Calculated properties

Task: estimate the GGA-PBE result for Pb2SSe (R-3m).
Answer: theoretical density 7.677 g/cm^3, average nearest-neighbor distance 3.032 angstrom, lattice constant a 4.315 angstrom, c-axis lattice parameter 21.14 angstrom and shortest distance between lead and a neighbouring atom 3.013 angstrom

Q: What does r²SCAN give for Zr$_{4}$CrC$_{2}$N$_{3}$ (I4/mmm, No. 139)?
A: The theoretical density is 6.660 g/cm^3, the average nearest-neighbor distance is 2.201 angstrom, the lattice constant a is 3.260 angstrom, the c-axis lattice parameter is 22.66 angstrom and the average distance from the Cr site to its 6 nearest neighbors is 2.269 angstrom.

Q: What does GGA-PBE give for Li$_{2}$NbTaO$_{6}$ (R$\bar{3}$, No. 148) (R-3 order with 0% unlike pairs)?
A: The theoretical density is 5.542 g/cm^3, the average nearest-neighbor distance is 1.960 angstrom, the lattice constant a is 5.250 angstrom and the c-axis lattice parameter is 28.90 angstrom.

Q: What does GGA-PBEsol give for La$_{3}$ScIn$_{4}$ (I4mm, No. 107)?
A: The theoretical density is 6.955 g/cm^3, the average nearest-neighbor distance is 3.166 angstrom, the lattice constant a is 7.064 angstrom, the c-axis lattice parameter is 8.814 angstrom and the average distance from the Sc site to its 13 nearest neighbors is 3.435 angstrom.

Task: estimate the r²SCAN result for SrAl2NbO6 (I-42m).
Answer: theoretical density 5.494 g/cm^3, average nearest-neighbor distance 1.979 angstrom, lattice constant a 5.136 angstrom, c-axis lattice parameter 7.572 angstrom and average distance from the Nb site to its 4 nearest neighbors 2.090 angstrom

Q: What does r²SCAN give for Mg$_{2}$Sb$_{3}$AsO$_{12}$ (Cmm2, No. 35)?
A: The theoretical density is 5.845 g/cm^3, the average nearest-neighbor distance is 1.933 angstrom, the lattice constant a is 6.507 angstrom, the length of lattice vector b is 6.528 angstrom, the c-axis lattice parameter is 9.106 angstrom and the average distance from the As site to its 6 nearest neighbors is 1.855 angstrom.

Task: estimate the GGA-PBEsol result for In$_{2}$GaSbAs$_{2}$ (Cm, No. 8).
Answer: theoretical density 5.593 g/cm^3, average nearest-neighbor distance 2.559 angstrom, lattice constant a 14.28 angstrom, length of lattice vector b 4.299 angstrom, c-axis lattice parameter 6.092 angstrom and lattice angle β of the conventional cell 115.0 °

Q: What does GGA-PBE give for CaCdSn$_{2}$ (P4/mmm, No. 123)?
A: The theoretical density is 6.157 g/cm^3, the average nearest-neighbor distance is 3.317 angstrom, the lattice constant a is 4.784 angstrom, the c-axis lattice parameter is 4.595 angstrom and the average distance from the Cd site to its 12 nearest neighbors is 3.339 angstrom.

Q: What does GGA-PBE give for Fe6AlPN2 (I-42m)?
A: The theoretical density is 6.857 g/cm^3, the average nearest-neighbor distance is 1.989 angstrom, the lattice constant a is 5.146 angstrom, the c-axis lattice parameter is 7.700 angstrom and the average distance from the P site to its 8 nearest neighbors is 2.388 angstrom.

Measurements on SbK3 (Fm-3m) find a density of 2.59 g/cm³ (cubic, BiF3 type, X-ray density) and a = 8.5 Å (cubic DO3).
Q: What does GGA-PBE give for cubic SbK$_{3}$ (Fm$\bar{3}$m, No. 225)?
A: The theoretical density is 2.584 g/cm^3, the average nearest-neighbor distance is 3.681 angstrom, the lattice constant a is 8.502 angstrom and the average distance from the Sb site to its 8 nearest neighbors is 3.681 angstrom.

Task: estimate the GGA-PBE result for VNi3N (Pm-3m).
Answer: theoretical density 7.332 g/cm^3, average nearest-neighbor distance 2.054 angstrom, lattice constant a 3.793 angstrom and average distance from the Ni site to its 2 nearest neighbors 1.897 angstrom

Experimentally, SiC (2H wurtzite, P63mc) has a density of 3.2 g/cm³ (single crystal, X-ray density, X-ray diffraction).
Q: What does GGA-PBEsol give for SiC (P3m1, No. 156)?
A: The theoretical density is 3.192 g/cm^3, the average nearest-neighbor distance is 1.804 angstrom, the lattice constant a is 2.718 angstrom, the c-axis lattice parameter is 9.785 angstrom and the average distance from the C site to its 4 nearest neighbors is 1.692 angstrom.

Task: estimate the GGA-PBEsol result for Heusler FeCo$_{2}$Ge (Fm$\bar{3}$m, No. 225).
Answer: theoretical density 9.082 g/cm^3

In the lab, CdAl2S4 (Fd-3m) shows a density of 3.65 g/cm³ (spinel, phase made at high pressure) and a = 10.24 Å (spinel, phase made at high pressure).
Q: What does GGA-PBEsol give for spinel CdAl$_{2}$S$_{4}$?
A: The theoretical density is 3.631 g/cm^3, the average nearest-neighbor distance is 2.433 angstrom, the lattice constant a is 10.25 angstrom and the average distance from the Al site to its 6 nearest neighbors is 2.426 angstrom.

Q: What does PBE+D3(BJ) give for AuScSSe (P3m1, No. 156)?
A: The theoretical density is 6.221 g/cm^3, the average nearest-neighbor distance is 2.489 angstrom, the lattice constant a is 4.218 angstrom and the mean distance between the Sc site and its first-shell neighbors is 2.403 angstrom.

When GeO2 (P42/mnm) is measured, the density is 6.3 g/cm³ (tetragonal) and a = 4.396 Å (298 K, X-ray powder diffraction).
Task: estimate the GGA-PBEsol result for rutile GeO$_{2}$.
Answer: theoretical density 6.164 g/cm^3, average nearest-neighbor distance 1.883 angstrom, lattice constant a 4.422 angstrom, c-axis lattice parameter 2.883 angstrom and shortest distance between germanium and a neighbouring atom 1.883 angstrom

Q: What does GGA-PBE give for Zr4CN3 (Pm-3m)?
A: The theoretical density is 7.034 g/cm^3, the average nearest-neighbor distance is 2.312 angstrom, the lattice constant a is 4.624 angstrom and the average distance from the Zr site to its 6 nearest neighbors is 2.312 angstrom.

In experiments on AlAs (cubic, F-43m), the density is 3.76 g/cm³ (300 K).
Task: estimate the GGA-PBEsol result for wurtzite AlAs (P6$_{3}$mc, No. 186).
Answer: theoretical density 3.692 g/cm^3, average nearest-neighbor distance 2.457 angstrom, lattice constant a 4.008 angstrom, c-axis lattice parameter 6.588 angstrom and shortest distance between aluminum and a neighbouring atom 2.457 angstrom

Measurements on NaPF6 (Fm-3m) find a density of 2.369 g/cm³ (298 K).
Task: estimate the GGA-PBEsol result for NaPF6 (R-3).
Answer: theoretical density 2.643 g/cm^3, average nearest-neighbor distance 1.713 angstrom, c-axis lattice parameter 13.68 angstrom and average distance from the P site to its 6 nearest neighbors 1.628 angstrom

As measured, Be12Mn (I4/mmm) has a density of 2.403 g/cm³ (X-ray density) and a = 7.276, c = 4.256 Å (ThMn12 type).
Task: estimate the GGA-PBE result for Be$_{12}$Mn (I4/mmm, No. 139).
Answer: theoretical density 2.538 g/cm^3, average nearest-neighbor distance 2.143 angstrom, lattice constant a 7.192 angstrom, c-axis lattice parameter 4.127 angstrom and average distance from the Mn site to its 20 nearest neighbors 2.619 angstrom

Measurements on RbBe2BO3F2 (R32) find a = 4.439, c = 19.82 Å (293 K, diffraction).
Task: estimate the GGA-PBEsol result for RbBe$_{2}$BO$_{3}$F$_{2}$ (R32, No. 155).
Answer: theoretical density 2.940 g/cm^3, average nearest-neighbor distance 1.609 angstrom, lattice constant a 4.448 angstrom, c-axis lattice parameter 19.81 angstrom and average distance from the Rb site to its 6 nearest neighbors 2.835 angstrom

Q: What does PBE+D3(BJ) give for Bi2SSeTe (R3m) (R3m order with 50% unlike pairs)?
A: The theoretical density is 7.522 g/cm^3, the average nearest-neighbor distance is 2.916 angstrom, the lattice constant a is 8.342 angstrom and the c-axis lattice parameter is 28.86 angstrom.

Q: What does GGA-PBEsol give for Pb$_{2}$ZrHfO$_{6}$ (P4mm, No. 99)?
A: The theoretical density is 9.115 g/cm^3, the average nearest-neighbor distance is 2.134 angstrom, the lattice constant a is 4.107 angstrom, the c-axis lattice parameter is 8.425 angstrom and the average distance from the Hf site to its 6 nearest neighbors is 2.077 angstrom.

Q: What does GGA-PBEsol give for CaMgS$_{2}$ (R$\bar{3}$m, No. 166)?
A: The theoretical density is 2.695 g/cm^3, the average nearest-neighbor distance is 2.670 angstrom, the lattice constant a is 3.828 angstrom, the c-axis lattice parameter is 18.71 angstrom and the average distance from the Ca site to its 6 nearest neighbors is 2.781 angstrom.